Calculated properties

## ZrHfPd2Si4 (Pm)
PBEsol results
cell volume per atom: 16 Å3/atom

## Cu2AuGaSe4 (#121)
r2SCAN results
cell volume per atom: 22 Å3/atom

## Hg2Pb4SeTe5 (#156)
BEEF-vdW results
cell volume per atom: 44 Å3/atom

## Ni5Cu7 (#156), (0001) plane strained biaxially by -1.2%
PBEsol results
cell volume per atom: 11 Å3/atom

## Sn6In6P2N (C2/m)
r2SCAN results
cell volume per atom: 25 Å3/atom

## SrPdSb (P63/mmc)
PBEsol results
cell volume per atom: 26 Å3/atom

## Ni2AuCuSn4 (#162)
r2SCAN results
cell volume per atom: 19 Å3/atom

## ReNi2Pd2Cu3 (#99)
PBEsol results
cell volume per atom: 12 Å3/atom

## davemaoite (CaSiO3) (#221), -1.5% uniaxial strain parallel to [001]
HSE06 results
cell volume per atom: 9 Å3/atom
expt.: unstrained CaSiO3 (P-1): volume 12.56 Å³/atom (diffraction)

## Nb9AsO25 (#85), -3% uniaxial strain parallel to [110]
PBEsol results
cell volume per atom: 13 Å3/atom

## CaMnF6 (#149)
revPBE0 results
cell volume per atom: 14 Å3/atom

## ZrSiO4 (#65)
AM05 results
cell volume per atom: 10 Å3/atom
expt.: ZrSiO4 (I41/amd): volume 10.91 Å³/atom (diffraction)

## Co2AuCu2In (#156)
MACE-MPA-0 (machine-learned potential) results
cell volume per atom: 14 Å3/atom

## IrAlF6 (R-3)
PBEsol results
cell volume per atom: 11 Å3/atom

## FeNiCo16 (C2/m)
MACE-MPA-0 (machine-learned potential) results
cell volume per atom: 11 Å3/atom

## In2ZrSe3 (#11)
rev-vdW-DF2 results
cell volume per atom: 27 Å3/atom

## Y2Al3 (#63)
PBEsol results
cell volume per atom: 22 Å3/atom

## RbTlZn2P2 (#164)
LDA results
cell volume per atom: 23 Å3/atom

## MgRhF6 (#143)
r2SCAN results
cell volume per atom: 12 Å3/atom

## SrCa2WN4 (#31)
PET-MAD-S 1.6 (machine-learned potential) results
cell volume per atom: 18 Å3/atom
expt.: SrCa2WN4 (Pbca): volume 16.82 Å³/atom (diffraction)

## In5Ga3Bi8 (#12)
PBEsol results
cell volume per atom: 28 Å3/atom

## Sn4Se3SC4N4F4 (#6), (001) plane strained biaxially by +1.5%
rev-vdW-DF2 results
cell volume per atom: 21 Å3/atom

## SrCu2O2 (#141), (100) plane strained biaxially by +1%
PBEsol results
cell volume per atom: 15 Å3/atom

## ZrV2N (#129)
r2SCAN+SOC results
cell volume per atom: 13 Å3/atom

## CoSe2 (#12)
HISS results
cell volume per atom: 17 Å3/atom
expt.: CoSe2 (Pa-3): volume 16.76 Å³/atom (diffraction)

## LaFeNb2O7Cl (#123)
PBEsol results
cell volume per atom: 15 Å3/atom

## Ag12CuAu (Cmmm), -0.5% uniaxial strain along [100]
SevenNet-l3i5 (machine-learned potential) results
cell volume per atom: 18 Å3/atom

## LuSF (#166)
r2SCAN+D3(BJ)-ATM results
cell volume per atom: 18 Å3/atom
expt.: volume 18.72 Å³/atom (diffraction)

## C18H12N2Te2 (#5)
rVV10 results
cell volume per atom: 11 Å3/atom

## γ-N
rev-vdW-DF2 results
remark: doubtful
cell volume per atom: 20 Å3/atom

## Sc4CoAg2Ga (#166)
HSE06 results
cell volume per atom: 19 Å3/atom

## Zn5S2Se2Te (#160)
PET-OMat-S (machine-learned potential) results
cell volume per atom: 19 Å3/atom